DFT results

BeZn3Se4 [R3m]
functional: r2SCAN
volume per atom: 21 Å^3/atom

GeSi3 [Pmma], -1% uniaxial strain along [100]
functional: SevenNet-l3i5 (machine-learned potential)
E_strained − E_unstrained: 0.797 meV atom⁻¹
uniaxial stress (+ tensile, − compressive): -1.206 GPa

CdHg6Te7 [R3m, No. 160]
functional: r2SCAN
volume per atom: 35 Å^3/atom

TaW3Mo4 [Pmmm, No. 47], (100) plane strained biaxially by +1.5%, remaining dimensions unchanged
functional: HSE06
density of states within about 0.2 eV of the Fermi energy: 0.407 states/eV per atom
E_strained − E_unstrained: 15.20 meV atom⁻¹
mean in-plane stress σ_∥ (positive = tensile): 9.987 GPa

In2SSe2 [R-3m, No. 166]
functional: optB86b-vdW
remark: without LO-TO splitting
highest phonon wavenumber at q = 0 (without LO–TO splitting): 214 cm-1

CdHfZn4 [P6/mmm, No. 191]
functional: PET-OMAD-S (machine-learned potential)
volume per atom: 16 Å^3/atom

Co3Cu [P4/mmm]
functional: vdW-DF
density of states within about 0.2 eV of the Fermi energy: 1.099 states/eV per atom
mean Fermi velocity ⟨v_F⟩: 2.813 10⁵ m/s
spin polarization near the Fermi level: -72.56 %
maximum site-projected spin moment: 1.603 μ_B

InAl2NAs2 [Cm, No. 8], 8 GPa
functional: HSE06
density of states within about 0.2 eV of the Fermi energy: 0.019 states/eV per atom

PtNiCuAl3 [P3m1, No. 156], -2.4% strain applied along the [1-100] axis
functional: r2SCAN
average Poisson strain: 0.837 %

L21 ZrNi2Ga
functional: PBEsol
density of states within about 0.2 eV of the Fermi energy: 0.792 states/eV per atom
mean Fermi velocity ⟨v_F⟩: 3.226 10⁵ m/s
intraband plasma frequency ω_p (isotropic average): 4.210 eV
direction-averaged resistivity scaling figure of merit (ρ_0λ): 9.841 10⁻¹⁶ Ω m²

GeHfO3 [P2_1/m, No. 11]
functional: r2SCAN
formation energy from the elements: -2.8 eV/atom

MoNbAl2 [P4/mmm, No. 123]
functional: PBEsol
remark: doubtful: the cell is unstable against strain in DFT
elastic stiffness constant C11: 171.1 GPa
elastic stiffness constant C12: 235.9 GPa
elastic stiffness constant C13: 114.5 GPa
elastic stiffness constant C33: 259.4 GPa
elastic stiffness constant C44: 105.1 GPa

Ca4Pd4ZnHg [C2/m, No. 12]
functional: PBEsol
remark: without LO-TO splitting
highest phonon wavenumber at q = 0 (without LO–TO splitting): 221 cm-1

Ga2AlNP2 [Imm2, No. 44], 2 GPa
functional: r2SCAN
longest P bond length in the first coordination shell: 2.310 Å
ΔV/V_0: -1.713 %

BaSr3Cl4Br4 [I4mm]
functional: PBEsol
static ε_r: 8

Ga2SnSiSe2 [R3m, No. 160]
functional: LC-ωPBE
calculated band gap: 4.2 eV

Ag2CO3 [P2_1/m, No. 11]
functional: PET-OMAD-S (machine-learned potential)
volume per atom: 12 Å^3/atom
experiment: volume = 12.57 Å³/atom (diffraction)

AgPt2Zn [I-4m2]
functional: HSE06
lowest Γ-point phonon frequency excluding acoustic modes (imaginary reported as negative): 103.1 cm-1

GaO [Immm]
functional: LDA
volume per atom: 13 Å^3/atom

Sc2YAl2N5 [R3m, No. 160], biaxial ε_∥ = -1.5%, (0001) plane
functional: r2SCAN
E_strained − E_unstrained: 7.949 meV atom⁻¹
mean in-plane stress σ_∥ (positive = tensile): -8.095 GPa

ZnYSn2 [I4/mmm]
functional: PET-OMat-S (machine-learned potential)
lowest Γ-point phonon frequency excluding acoustic modes (imaginary reported as negative): 51.19 cm-1

TlAlPAs [R3m]
functional: r2SCAN
lowest Γ-point phonon frequency excluding acoustic modes (imaginary reported as negative): 32.12 cm-1

Pb2TeSe6 [C2/m, No. 12]
functional: PBEsol
mean interatomic distance between lead and its 6 nearest neighbouring atoms: 3.043 Å

TlInZnSiTe4 [I222], +0.5% uniaxial strain along [100]
functional: HISS
calculated E_g (direct): 0.696 eV
E_strained − E_unstrained: 0.145 meV atom⁻¹
uniaxial stress (+ tensile, − compressive): 0.297 GPa